At the rSCAN level, the (110) surface of B3 magnesium selenide (6.3 Å thick film) shows a theoretical VBM–CBM gap of 3.09 eV. Experimentally, bulk MgSe (zincblende, F-43m) has a band gap of 4.0 eV. According to HSE06@PBE, the (110) surface of CsCl-type potassium chloride (16.3 Å thick film) has a theoretical VBM–CBM gap of 5.49 eV. In the lab, bulk KCl (NaCl structure, Fm-3m) shows a band gap of 8.48 eV. At the PW91 level, the (110) surface of L10 AuAg in P4/mmm (12.3 Å thick film) shows a theoretical VBM–CBM gap of 0.00 eV. At the PBE level, the (11-20) surface of Mo3 Nb1 Ta1 in R3m (6.8 Å thick film) shows a theoretical VBM–CBM gap of 0.00 eV. At the HSE06@PBE level, the (010) surface of ordered Sn0.5Si0.5O2 in Cmmm (13.0 Å thick film) shows a theoretical VBM–CBM gap of 3.04 eV. According to HSE06, ordered Al0.5In0.5N in Cm has a theoretical VBM–CBM gap of 2.68 eV. In the lab, Al0.5In0.5N (alloy, wurtzite, P63mc) shows an optical gap of 2.56 eV (film, sputtered on sapphire, degenerate n-type 10^20-10^21 cm-3, Burstein-Moss shifted). At the PBE level, Hf2ZrTi3H6 in Pm shows a theoretical VBM–CBM gap of 0.00 eV. At the PBE+D3(BJ) level, a two-dimensional structure of hafnium diselenide in P6_3/mmc (1-layer) shows a theoretical VBM–CBM gap of 0.87 eV. Experimentally, bulk HfSe2 (P-3m1) has a band gap of 1.1 eV.